Calculated properties

With DD-r2SCANH with spin-orbit coupling, we obtain for Li2YIO6 (space group R-3) a calculated band gap of 6.56 eV. With r²SCAN, we obtain for H2 Na7 O12 P3 (space group Pmn2_1, #31) an E_compound − E_competing phases of 40 meV atom⁻¹. Calculations on C1 Cl2 N2 Sr2 (space group C2/m, #12) with at 0 K, the Pockels tensor yield a maximum clamped Pockels coefficient r^S of 0.00 pm/V, a n³r^S/ε in the optimum orientation (ε ∥ applied field) of 0.00 pm/V and a largest n³r at constant strain of 0.00 pm/V. With DD-r2SCANH with spin-orbit coupling, we obtain for Pb2InTaO6 (space group R3) an Eg^dir − Eg (DD-r2SCANH) of 0.00 eV. With DD-RSH-CAM with spin-orbit coupling, we obtain for Cl1 H2 Si1 Tl1 (space group P2_1/m, #11) a calculated band gap of 4.10 eV. Calculations on Na4RhH4 (sodium rhodium hydride) (space group I4/m, #87) with r2SCAN+rVV10 yield a mass density of 2.76 g/cm^3, an atomisation energy per atom of 2.44 eV/atom and a N(EF) of 0.124 per eV per atom. With r²SCAN, we obtain for Bi1 Cs1 Li1 O4 Rb1 (space group Cmc2_1, #36) a mass density of 5.05 g/cm^3, an E_compound − E_competing phases of 50 meV atom⁻¹ and an atomisation energy per atom of 3.52 eV/atom. With r²SCAN, we obtain for β-Sn-type indium(III) antimonide a volume per atom of 27.6 A^3/atom. Experimentally, InSb (F-43m) has a volume of 33.85 Å³/atom (diffraction). With r²SCAN, we obtain for Cl1 O28 Re7 Sr4 (space group P1, #1) a formation energy of -2.20 eV/atom. Calculations on MgRh2Tl intermetallic (space group Fm-3m, #225) with r²SCAN yield a volume per atom of 16.1 A^3/atom. Calculations on Lu2O2Se (space group P-3m1) with HSE yield a calculated band gap of 3.00 eV. Calculations on BaAcIn6 intermetallic (space group Fm-3m, #225) with GGA-PBE yield a mass density of 7.10 g/cm^3, an E_compound − E_competing phases of 95 meV atom⁻¹, an atomisation energy per atom of 2.76 eV/atom and a N(EF) of 0.61 per eV per atom.